DFT results

With r2SCAN, we obtain for Ti4Ga3 (P6/mmm) a mean atomic volume of 15.6 Å³/atom.
With r2SCAN+rVV10, we obtain for tetragonal Rb2CuInBr6 (I4/m) a mean atomic volume of 29.7 Å³/atom.
With r2SCAN+U, we obtain for tetragonal CdNi2F6 (P42/mnm) a mean atomic volume of 12.4 Å³/atom.
Calculations on TaFe2Ir (F-43m) with r2SCAN yield a mean atomic volume of 14.1 Å³/atom.
With r2SCAN, we obtain for monoclinic MnAsTe (P21/c) a mean atomic volume of 23.8 Å³/atom.
With r2SCAN+rVV10, we obtain for monoclinic Sr4SiI4 (P21/m) a mean atomic volume of 48.3 Å³/atom.
With r2SCAN+rVV10, we obtain for rhombohedral BaTi(BO3)2 (R-3c) a mean atomic volume of 11.9 Å³/atom. Measurements on BaTi(BO3)2 (R-3) find a volume of 11.92 Å³/atom (diffraction).
With r2SCAN, we obtain for tetragonal ThPt3B (P4mm) a mean atomic volume of 16.7 Å³/atom.
With PBE, we obtain for SrNiF6 (R-3m) a mean atomic volume of 12.9 Å³/atom. When it is measured, the volume is 12.02 Å³/atom (diffraction).
Calculations on elpasolite Cs2NaScF6 (Fm-3m) with r2SCAN yield a mean atomic volume of 17.1 Å³/atom.
With r2SCAN+U, we obtain for rhombohedral Ba2MnTiO6 (R-3m) a mean atomic volume of 13.0 Å³/atom.
With PBE, we obtain for SrRhSi3 (I4mm) (no spin) a mean atomic volume of 18.4 Å³/atom.
Calculations on Tl2LaBr5 (Pnma) with r2SCAN+rVV10 yield a mean atomic volume of 32.0 Å³/atom.
Calculations on orthorhombic Ag2Te (P212121) with PBE yield a mean atomic volume of 26.3 Å³/atom. In the lab, Ag2Te (P21/c) shows a volume of 22.61 Å³/atom (diffraction).
Calculations on NiPdZn2 (Fm-3m) with r2SCAN yield a mean atomic volume of 12.8 Å³/atom.
Calculations on tetragonal HgMn2O4 (I41/a) with r2SCAN+U yield a mean atomic volume of 12.3 Å³/atom.
Calculations on triclinic Cu2NiO4 (P-1) with r2SCAN+U yield a mean atomic volume of 10.2 Å³/atom.
Calculations on tetragonal Tl2CdGeS4 (I-42m) with r2SCAN+rVV10 yield a mean atomic volume of 24.4 Å³/atom.
Calculations on UAu3Al4 (P4/mmm) with r2SCAN yield a mean atomic volume of 19.4 Å³/atom.
Calculations on monoclinic Sr2LaCl7 (P21/m) with r2SCAN+rVV10 yield a mean atomic volume of 31.5 Å³/atom.
Calculations on monoclinic Bi2MnO3F3 (P21) with r2SCAN+rVV10 yield a mean atomic volume of 13.3 Å³/atom.
With HSEsol, we obtain for hexagonal NaGeCl3 (P63) a mean atomic volume of 27.6 Å³/atom.
With PBEsol, we obtain for hexagonal Rb2PaTaSe6 (P63mc) a mean atomic volume of 30.5 Å³/atom.
Calculations on tetragonal Fe5Co3 (P4/mmm) with r2SCAN yield a mean atomic volume of 11.4 Å³/atom.